DFT results

With GW (G0W0@PBE), we obtain for cubic perovskite PbSnO$_3$ (Pm-3m, #221) (at 9 GPa) a calculated bandgap energy of 3.4 eV. Experimentally, PbSnO3 (Fd-3m) at ambient pressure has a band gap of 2.8 eV (powder, UV-vis diffuse reflectance).

Calculations on Mo2C (Pbcn) (-3% uniaxial strain along [100]) with DFT-PBE yield a calculated bandgap energy of 0.0 eV. In the lab, unstrained Mo2C (Pbcn) shows a band gap of 0 eV (a metal, no gap).

Calculations on HfTiSi$_2$O$_8$ (I-4m2, #119) with DFT-PBEsol yield a calculated bandgap energy of 2.4 eV.

With GW (G0W0@PBE), we obtain for zinc-blende SiGe (F-43m) a calculated bandgap energy of 1.1 eV. Experimentally, Si0.5Ge0.5 (alloy, amorphous) has an optical gap of 1.43 eV (film, hydrogenated a-Si,Ge:H, about 50 at.% Ge, magnetron sputtered, Tauc plot).

Calculations on NiIrCo (P3m1, #156) (applied [0001]–[11-20] shear of +4.5%) with DFT-PBE (remark: doubtful) yield a calculated bandgap energy of 0.0 eV.

With r2SCAN+rVV10, we obtain for rorisite (CaFCl) (P4/nmm) (at 2.5 GPa) a calculated bandgap energy of 6.2 eV.

Calculations on ZrSiC$_2$ (P6$_3$mc, #186) (+3% isotropic strain within the (0001) plane) with GW (G0W0@PBEsol) yield a calculated bandgap energy of 1.3 eV.

Calculations on VHfCN (I-4m2, #119) (in the TiHfCN lattice) with DFT (r2SCAN) yield a calculated bandgap energy of 0.0 eV.

With DFT-PBEsol, we obtain for Fe$_2$GeS$_4$ (Fd-3m, #227) (+0.8% isotropic strain within the (001) plane) a calculated bandgap energy of 0.0 eV. Measurements on unstrained Fe2GeS4 (Pnma) find a band gap of 1.36 eV (direct).

Calculations on MgAl2O4 (Imma) (+2.4% biaxial strain in the (010) plane, other dimensions held) with PBE+D3(BJ) yield a calculated bandgap energy of 4.1 eV.

Calculations on HfZrTi$_2$O$_8$ (C222, #21) ((001) biaxial strain, ε$_∥$ = +1.5%, ε$_⊥$ = 0) with PBEsol+U yield a calculated bandgap energy of 2.7 eV.

With hybrid DFT (HSE06), we obtain for Pb$_2$ZrSnO$_6$ (P4/mmm, #123) a calculated bandgap energy of 3.5 eV.

Calculations on Ba$_2$ZrTiO$_6$ (P4/mmm, #123) with PBE0 yield a calculated bandgap energy of 4.4 eV. In the lab, Ba2ZrTiO6 (alloy, Pm-3m) shows a band gap of 3.3 eV (diffuse reflectance).

With HSE06@PBE, we obtain for SnO$_2$ (P3$_2$21, #154) (at 4 GPa) a calculated bandgap energy of 3.0 eV. Measurements on SnO2 (P42/mnm) at ambient pressure find a band gap of 3.6 eV (300 K, optical).

With GW (G0W0@PBE), we obtain for GaAl$_2$P$_3$ (P3m1, #156) a calculated bandgap energy of 2.2 eV.

With HSE06@PBE, we obtain for HfSi$_5$N$_8$ (R-3m, #166) (in the GeSi$_5$N$_8$ lattice) a calculated bandgap energy of 3.2 eV.

Calculations on BiF3 (Fm-3m) with HSE06@PBE yield a calculated bandgap energy of 6.1 eV.

With GFN1-xTB (tight binding), we obtain for TaWMo$_2$Se$_8$ (P3m1, #156) (-2% isotropic strain within the (0001) plane) a calculated bandgap energy of 0.0 eV.

With SCAN, we obtain for CaB$_6$ (Pm-3m, #221) a calculated bandgap energy of 0.0 eV. Experiment gives it a band gap of 1.15 eV (cubic hexaboride, single crystal, ARPES combined with RIXS and x-ray absorption).

Calculations on Cu$_2$NiTi$_3$S$_8$ (R-3m, #166) (-0.8% isotropic strain within the (0001) plane) with DFT-PBE yield a calculated bandgap energy of 0.0 eV.

With optB88-vdW, we obtain for Ti$_3$NbSi$_2$Ge$_2$ (Pmmm, #47) (at 16 GPa) a calculated bandgap energy of 0.0 eV.

With HSEsol, we obtain for Ba$_2$TiSnO$_6$ (P4mm, #99) (+0.5% isotropic strain within the (001) plane) a calculated bandgap energy of 3.6 eV.

With DFT (r2SCAN), we obtain for Na$_3$PSe$_4$ (I-43m, #217) (in the Na$_3$SbSe$_4$ lattice) a calculated bandgap energy of 1.7 eV.

With DFT-PBE, we obtain for Pd$_4$SiGe (P-6m2, #187) (at 9 GPa) a calculated bandgap energy of 0.0 eV.